Computed values

Within DFT (PBEsol), Co<sub>2</sub>Fe<sub>2</sub>Pd<sub>3</sub> in R3m is found to have a lattice parameter along the a axis of 2.668 Å, a unit-cell parameter c of 43.42 Å, a ρ of 10.21 g/cc, a ⟨d<sub>NN</sub>⟩ of 2.485 Å, a smallest first-neighbour distance of palladium of 2.595 Å and a maximum first-shell Pd–neighbour separation r<sub>max</sub> of 2.805 Å.
Within DFT (PBEsol), CoGeMn in P6<sub>3</sub>/mmc is found to have a lattice parameter along the a axis of 4.021 Å, a unit-cell parameter c of 5.021 Å, a ρ of 8.812 g/cc, a ⟨d<sub>NN</sub>⟩ of 2.384 Å, a smallest first-neighbour distance of cobalt of 2.321 Å and a maximum first-shell Co–neighbour separation r<sub>max</sub> of 2.639 Å. In experiments on CoGeMn (P63/mmc), a = 4.067, c = 5.284 Å (neutron diffraction).
Sb4TeSe3Cl4 in P3m1 (-0.8% biaxial strain in the (0001) plane) was studied in HSE06+D3, where its lattice parameter along the a axis equals 8.072 Å, its unit-cell parameter c equals 6.347 Å, its ρ equals 4.606 g/cc, its ⟨d<sub>NN</sub>⟩ equals 2.672 Å, its smallest first-neighbour distance of chlorine equals 2.578 Å and its maximum first-shell Cl–neighbour separation r<sub>max</sub> equals 3.094 Å.
Within r2SCAN+D3(BJ), Br<sub>2</sub>Hg in Cmc2<sub>1</sub> (remark: doubtful) is found to have a lattice parameter along the a axis of 4.494 Å, a ⟨d<sub>NN</sub>⟩ of 2.500 Å, a smallest first-neighbour distance of bromine of 2.499 Å and a maximum first-shell Br–neighbour separation r<sub>max</sub> of 2.501 Å. When Br2Hg (Cmc21) is measured, a = 4.628, b = 6.802, c = 12.476 Å (diffraction, on the paper's own axes).
Pd<sub>5</sub>Zn<sub>3</sub> in Cmmm ((010) biaxial strain, ε = +1.5%) was studied in DFT (r2SCAN), where its lattice parameter along the a axis equals 6.952 Å, its b-axis length equals 8.072 Å, its unit-cell parameter c equals 4.134 Å, its ρ equals 10.43 g/cc, its ⟨d<sub>NN</sub>⟩ equals 2.629 Å and its smallest first-neighbour distance of palladium equals 2.571 Å.
CSe<sub>2</sub> in P4<sub>2</sub>/mnm (4.5 GPa) was studied in r2SCAN+D3(BJ) (remark: doubtful), where its lattice parameter along the a axis equals 4.945 Å and its unit-cell parameter c equals 5.551 Å.
Ag<sub>2</sub>STe<sub>2</sub> in C2/m (uniaxial strain ∥ [010]: +3%) was studied in DFT (r2SCAN), where its lattice parameter along the a axis equals 17.01 Å, its b-axis length equals 4.455 Å, its unit-cell parameter c equals 7.250 Å, its ρ equals 6.080 g/cc, its ⟨d<sub>NN</sub>⟩ equals 2.571 Å and its smallest first-neighbour distance of sulfur equals 2.425 Å.
AsIn<sub>3</sub>PSb in Pm ((001) biaxial strain, ε = -1%) was studied in DFT (r2SCAN), where its lattice parameter along the a axis equals 7.519 Å, its b-axis length equals 4.328 Å, its unit-cell parameter c equals 10.78 Å, its ρ equals 5.415 g/cc, its ⟨d<sub>NN</sub>⟩ equals 2.618 Å and its smallest first-neighbour distance of arsenic equals 2.593 Å.